Computed values

Zr2VRe3 (R-3m, rhombohedral) by LDA → formation energy -0.36 eV/atom
BNH2 (R3m, rhombohedral) by r2SCAN+rVV10 → formation energy -0.67 eV/atom
K5LiO2S (P4/mmm, tetragonal) by a thermal average over PBEsol's bands (fitted to HSE06's, with spin-orbit coupling) → hole conductivity effective mass (HSE06 bands) 4.125 m_0
LiPH2S2 (C2/m, monoclinic) by r2SCAN+D4 → static dielectric constant 5.2
barium tellurite (P-1, triclinic) by r²SCAN → formation energy -2.09 eV/atom
Ni2In-type magnesium germanide by PBEsol → net magnetic moment μ 0.00 Bohr magnetons per atom
gallium oxychloride (Pca21, orthorhombic) by HSE06+D3 → formation energy -1.70 eV/atom
Tl2CdSnTe4 (I-42m) by r2SCAN+rVV10 (remark: without LO-TO splitting) → top zone-centre optical mode 191 cm-1
lithium zinc phosphide (F-43m, cubic) by r²SCAN (remark: without LO-TO splitting) → top zone-centre optical mode 377 cm-1; vs observed: highest zone-centre phonon 363 cm⁻¹ (Raman scattering)
LiMgBN2 (I-4m2, tetragonal) by HSE06 → theoretical smallest direct gap 4.70 eV
cubic thallium iodide by r2SCAN+rVV10 → calculated density 7.50 g/cc, energy relative to competing phases 9 meV per atom, cohesive energy Ec 2.62 eV/atom; vs observed: density 7.37 g/cm³ (high-temperature cubic, powder, 293 K, X-ray density, X-ray diffraction), cohesive energy 98.9 kcal/mol (CsCl type)
YSbTe (I4/mmm, tetragonal) by PBEsol → room-temperature resistivity 24.3 uOhm cm